Simulation summary

| compound | space group | case | experiment | theory | remark | result |
|---|---|---|---|---|---|---|
| LiGaSe2 | P-4m2 | - | - | HISS | doubtful | hole eff. mass (directional harmonic avg.) 0.513 m₀ |
| C15 TiCr2 | - | - | - | HISS | without LO-TO splitting | top zone-centre optical mode 404 cm^-1 |
| Hf2TiS2Se4 | No. 164 | - | - | MS0 | doubtful: the gap is so narrow that the bands may be crossed or inverted | computed minimum direct energy gap 0.121 eV |
| VTiSiC3 | No. 156 | shear strain of +1.2% between the [11-20] and [1-100] directions | - | r²SCAN | without LO-TO splitting | top zone-centre optical mode 791 cm^-1 |
| Zr2VAl3 | No. 166 | +2.4% strain applied along the [0001] axis | - | HSE | - | net spin moment 0.29 μ_B/atom |
| Hg3ZnSTe3 | No. 160 | - | - | SevenNet-0 (machine-learned potential) | - | volume 32.6 Å³/atom |
| PtCu2Sn2 | No. 187 | - | - | HSE03 | - | computed bandgap 0.00 eV |
| MgLu2RhO6 | R-3 | - | - | r²SCAN | without LO-TO splitting | top zone-centre optical mode 681 cm^-1 |
| Y3Lu5O4 | No. 5 | - | - | HSE | - | computed bandgap 0.00 eV |
| CaGeTe2 | No. 166 | - | - | PET-MAD-S 1.6 (machine-learned potential) | - | enthalpy of formation -0.92 eV atom⁻¹ |
| BaFe2Se4 | No. 87 | - | - | SCAN | not the ground state; doubtful: it includes the strain energy of another functional's geometry | enthalpy of formation -0.87 eV atom⁻¹ |
| CaInAlSe4 | I-4 | - | - | PET-OMat-S (machine-learned potential) | - | enthalpy of formation -1.04 eV atom⁻¹ |
| LaAu2Al | R-3m | - | - | HSE | - | elastic modulus C13 72.80 GPa; elastic modulus C33 93.31 GPa; elastic modulus C44 21.08 GPa; Poisson's ratio (Hill) 0.369; speed of sound (longitudinal, polycrystalline) 3.433 km/s; polycrystalline shear wave velocity 1.564 km/s |
| ScPt2Sn | No. 194 | - | ScPt2Sn (Fm-3m): volume = 17.28 Å³/atom (diffraction) | GGA-PBEsol | - | volume 18.3 Å³/atom |
| hexagonal La2O3 | P-3m1 | +1.5% uniaxial strain along [1-100], other dimensions held | unstrained La2O3 (P-3m1): band gap = 6.0 eV (approximate) | HSE | - | computed bandgap 5.21 eV |
| AlGa3P3Sb | No. 156 | - | - | r²SCAN | - | volume 22.3 Å³/atom |